{"compound": "Ag3Ga", "space_group": "Pm-3m, #221", "system": "(111) plane strained biaxially by -1.6%", "method": "r2SCAN meta-GGA", "lattice constant a [Å]": 4.055, "density [g/cm³]": 9.801, "mean distance to the nearest neighbour [Å]": 2.836, "shortest distance from Ga to its first shell of neighbours [Å]": 2.836, "longest distance from Ga to its first shell of neighbours [Å]": 2.899, "strain normal to the (111) plane [%]": 1.679}
{"compound": "SrAgO2", "space_group": "P4/mmm, #123", "system": "uniaxial strain ε = +0.8% along [001]", "method": "SevenNet-l3i5 (machine-learned potential)", "energy relative to the unstrained cell [meV/atom]": 0.365, "uniaxial stress, positive in tension [GPa]": 0.939}
{"compound": "Ga3AlN3P", "space_group": "P3m1, #156", "method": "DFT (PBEsol)", "remark": "without LO-TO splitting", "highest zone-center phonon frequency [cm⁻¹]": 703}
{"compound": "Ca2Rh3Zn", "space_group": "R-3m, #166", "method": "PET-MAD-S 1.6 (machine-learned potential)", "bulk modulus [GPa]": 119}
{"compound": "Au4CuSn", "space_group": "Cmmm, #65", "method": "r2SCAN meta-GGA", "volume [Å³ per atom]": 17.4}
{"compound": "CsBrF2", "space_group": "R-3m, #166", "method": "DFT (PBEsol)", "lowest optical phonon at the zone centre (negative if imaginary) [cm⁻¹]": 48.95, "mean electronic relative permittivity": 2.205, "long-wavelength refractive index (mean over directions)": 1.485, "birefringence (extraordinary less ordinary index)": 0.182}
{"compound": "RbPtF6", "space_group": "R-3", "system": "on the lattice of KPtF6", "method": "HSE06 hybrid DFT", "calculated band gap [eV]": 0.00}
{"compound": "Ti3Ge", "space_group": "Cmcm", "method": "r²SCAN+rVV10", "volume [Å³ per atom]": 15.8}
{"compound": "wurtzite AlAs", "space_group": "P63mc", "system": "+1.2% uniaxial strain along [0001]", "method": "PET-MAD-S 1.6 (machine-learned potential)", "mean lattice thermal conductivity at 300 K [W/(m K)]": 86.75, "lattice thermal conductivity across the c axis at 300 K [W/(m K)]": 86.27, "lattice thermal conductivity along the c axis at 300 K [W/(m K)]": 87.69, "mean lattice thermal conductivity at 300 K with a single isotope of each element [W/(m K)]": 86.75, "expt.": "unstrained AlAs (F-43m): thermal conductivity 91 W/(m K), thermal conductivity 84 W/(m K) (bulk, approximate value); unstrained AlAs (sphalerite, F-43m): thermal conductivity 84 W/(m K) (300 K)"}
{"compound": "Ru2NiGa", "space_group": "P4/mmm, #123", "method": "HSE06 hybrid DFT", "bulk modulus [GPa]": 259}
{"compound": "t-selenium", "system": "shear strain of +2.25% between the [0001] and [1-100] directions", "method": "r²SCAN-L", "calculated smallest direct gap [eV]": 1.157, "expt.": "unstrained Se (P3221): smallest direct gap 1.95 eV (at an unstated temperature)"}
{"compound": "HfSH2", "space_group": "I4mm, #107", "method": "DFT (PBEsol)", "formation energy [eV per atom]": -0.87}